Computed values

Crystal & Space group & Case & Theory & Calculated bandgap energy [eV] & experiment \\
\hline
alpha-PbO2-type GeO2 & - & - & HSE06 & 3.98 & GeO2 (rutile, P42/mnm): band gap 4.68 eV (10 K, optical absorption) \\
Tl3NbTe4 & I-43m & - & r2SCANh & 2.12 & - \\
B24Ca12O72PbTi11 & P-1 & - & HSE06 & 4.66 & - \\
Tl3Sb2Cl9 & Pnma & - & DD-RSH-CAM with r2SCAN's spin-orbit coupling & 3.86 & - \\
AuF8O40Ti8Tl7W8 & Cm & without spin polarization & r2SCANh & 3.09 & - \\
InGaAsP & R3m & - & r2SCAN & 0.75 & - \\
InScTe3 & Cmc2_1 & - & HSE06 & 1.16 & - \\
Ti(CO3)2 & P21/c & - & HSEsol & 3.52 & - \\
KGeIO6 & P312 & - & HSE06 & 4.73 & - \\
Ag2CdGeSeTe3 & Cm & - & HSE06 & 0.61 & - \\
1T-S2Zr & - & - & DD-RSH-CAM with spin-orbit coupling & 1.84 & band gap 1.68 eV (1T) \\
Ba2S2Se2Zr & I4/mmm & - & HSE06 & 1.15 & - \\
AgSb15Si16Te48 & R3 & - & HSE06 & 0.00 & - \\
GaN2Y3 & P6_3/mmc & - & HSE06 & 0.00 & - \\
Cu16Ge7Mg8RhTe32 & I-42m & - & r2SCAN+rVV10 & 0.00 & - \\
O8Ta2Zn3 & C2/c & start: r²SCAN & GW (G₀W₀@r2SCAN) & 5.82 & band gap 4.5 eV (powder, UV-Vis diffuse reflectance) \\